DFT results

crystal & symmetry & system & measured & method & remark & result \\
\hline
BaSr2Ca4 & P3m1 & - & - & GGA-PBEsol & without LO-TO splitting & highest Γ-point phonon frequency 142 cm-1 \\
Sb2SSe2 & R-3m & sheet, 1 layer & Sb2SSe2 (alloy, Pnma): band gap = 1.25 eV (nanostructure, optical absorption) & r2SCAN+D4 & - & calculated smallest valence-to-conduction band gap at the same k-point 0.993 eV \\
ordered Cs₂S₀.₅Se₀.₅ & R3̄m & S-site Cl, 1 in every 4 substituted & - & GGA-PBEsol & doubtful & substitution energy E_sub -0.12 eV \\
Ba2 Cu3 Ni1 P8 & P4̄m2 & - & - & r²SCAN & - & volume 18.5 Å^3/atom \\
ErCrO4 & I41/a & (001) surface, 5.6 Å film & - & HSE & doubtful & electron affinity (EA) 4.64 eV \\
La2Hf2O5Se2 & I4/mmm & - & - & GGA-PBEsol & - & elastic constant C13 82.96 GPa; elastic constant C33 159.4 GPa; elastic constant C44 36.62 GPa; Poisson's ratio νH in the Hill approximation 0.305; polycrystalline longitudinal sound velocity 5.137 km/s; transverse acoustic velocity vT in polycrystalline form 2.721 km/s \\
Sc2Pt3Sn & P-3m1 & (10-10) surface, 8.0 Å film & - & r2SCAN+SOC & doubtful: it includes the strain energy of another functional's geometry & γ_surf 1.22 J m⁻² \\
In5N2As2Sb & R3m & (11-20) surface, 4.0 Å film & - & GGA-PBEsol & - & ionization potential 5.13 eV \\
PuTe & Fm-3m & Y substituting for Pu, 1 in 16 & - & GGA-PBEsol & - & a-axis length 6.167 Å; mean distance between the dopant and its 6 nearest neighbours 3.071 Å; per-atom volume change ΔV/V0 -0.249 % \\
V2Pt3 & I4/mmm & - & - & r2SCAN+SOC & - & density of states N(E) averaged over approximately EF ± 0.2 eV 0.671 states/eV per atom \\
(001)-oriented Ag1 Zn4 surface & Immm & 6.8 Å thick layer & - & GGA-PBEsol & - & vacuum work function 4.34 eV \\
Ba1 Cu8 P4 & P1̄ & Cu-site Zn (11-fold site), 1 in every 16 substituted & - & MACE-MPA-0 (machine-learned potential) & - & substitution energy E_sub 0.14 eV \\
(100)-oriented Bi3 In1 Te4 surface & I4/mmm & 9.6 Å thick layer & - & HSE & - & density of states N(E) averaged over approximately EF ± 0.2 eV 0.380 states/eV per atom \\
ZrPd14Sn & P4/mmm & neutral Pd vacancy (site 1 of 5), 32-atom cell, from the pure elements & - & r²SCAN & - & formation enthalpy 1.58 eV \\
(112̄0)-oriented Be1 Hf1 Si1 surface & P6₃/mmc & 9.2 Å thick layer & - & LDA & - & vacuum work function 4.78 eV \\
double perovskite CaHe₂ZrF₆ & - & neutral He vacancy defect, 40-atom supercell, referenced to the pure elements & - & r²SCAN & - & formation enthalpy 0.01 eV \\
RhNiCu4 & P4/mmm & (110) surface, 7.3 Å film & - & MACE-MPA-0 (machine-learned potential) & - & γ_surf 1.63 J m⁻² \\
Ba3FeSb2O6 & P-3m1 & - & - & HSE & not the ground state & density of states N(E) averaged over approximately EF ± 0.4 eV 0.191 states/eV per atom; spin polarisation in the vicinity of the Fermi level 13.70 %; largest local spin magnetic moment μ_spin 3.560 μ_B \\
Cu1 O3 Si1 & Pmma & O-site Se (2-fold site), 1 in every 18 substituted & - & r2SCAN+D3(BJ) & not the ground state & net spin magnetization integrated over the cell 6 μ_B; largest local spin magnetic moment μ_spin 0.724 μ_B \\
(112̄0)-oriented Al5 As2 P2 Sb1 surface & R3m & 8.0 Å thick layer & - & revTPSS & - & ionization potential 5.24 eV \\
C2 Ga1 Ge1 Hf4 & P6̄m2 & - & - & r²SCAN & - & a-axis length 3.290 Å; lattice constant c 13.67 Å \\
CdHg3S2Te2 & R3m & As substituting for S (site 2 of 2), 12.5% As & - & r²SCAN & - & a-axis length 4.407 Å; lattice constant c 43.79 Å; mean distance between the dopant and its 4 nearest neighbours 2.565 Å; per-atom volume change ΔV/V0 0.536 % \\
zinc-blende MgSe & F-43m & Re substituting for Mg, 1 in 27 & - & LC-ωPBE & - & net spin magnetization integrated over the cell 1 μ_B; largest local spin magnetic moment μ_spin 0.729 μ_B \\
(010)-oriented Ga4 Pd1 Pt1 Sc2 surface & Amm2 & 8.4 Å thick layer & - & PBEsol+DMFT & - & maximum dynamically screened moment of a d shell in the paramagnetic state 0.020 μ_B; largest instantaneous d-electron local moment 0.761 μ_B; quasiparticle mass enhancement 1.002 \\
Co8 Cu2 Nb1 Ti1 & Cm & Cu-site Zn (next to 12 Co, 3 Cu and 1 Nb), 1 in every 6 substituted & - & GGA-PBEsol & - & density of states N(E) averaged over approximately EF ± 0.4 eV 1.353 states/eV per atom; spin polarisation in the vicinity of the Fermi level -35.84 %; net spin magnetization integrated over the cell 19.9 μ_B; largest local spin magnetic moment μ_spin 1.307 μ_B \\
As3 Co2 Fe2 P1 Pd4 & Fmm2 & - & - & r²SCAN & - & ΔHf -0.25 eV atom⁻¹ \\
(112̄0)-oriented C1 Cr1 Mo1 N1 surface & P3m1 & 4.2 Å thick layer & - & HSE & doubtful: it includes the strain energy of another functional's geometry & γ_surf 3.14 J m⁻² \\
(101)-oriented Au5 La4 Y1 surface & P4/mmm & 14.4 Å thick layer & - & r²SCAN & - & density of states N(E) averaged over approximately EF ± 0.2 eV 0.752 states/eV per atom \\
Al3 W1 & Pmm2 & W-site Ta, 1 in every 8 substituted & - & GGA-PBEsol & - & density of states N(E) averaged over approximately EF ± 0.4 eV 0.352 states/eV per atom \\
Co4 Fe1 Ni3 & Pm & - & - & r²SCAN & - & a-axis length 4.272 Å; lattice constant b 2.481 Å; lattice constant c 8.267 Å; ρ 9.001 g/cc; average nearest-neighbor distance 2.453 Å; mean interatomic distance between nickel and its 12 nearest neighbouring atoms 2.481 Å \\
Mg1 O16 W4 Zn3 & P2 & O-site S (site 8 of 8), 1 in every 32 substituted & - & r2SCAN+D3(BJ)-ATM & - & substitution energy E_sub 3.74 eV \\
H2 Hf2 Pd1 & I4/mmm & neutral Pd vacancy defect, 25-atom supercell & - & GGA-PBEsol & - & density of states N(E) averaged over approximately EF ± 0.4 eV 0.561 states/eV per atom \\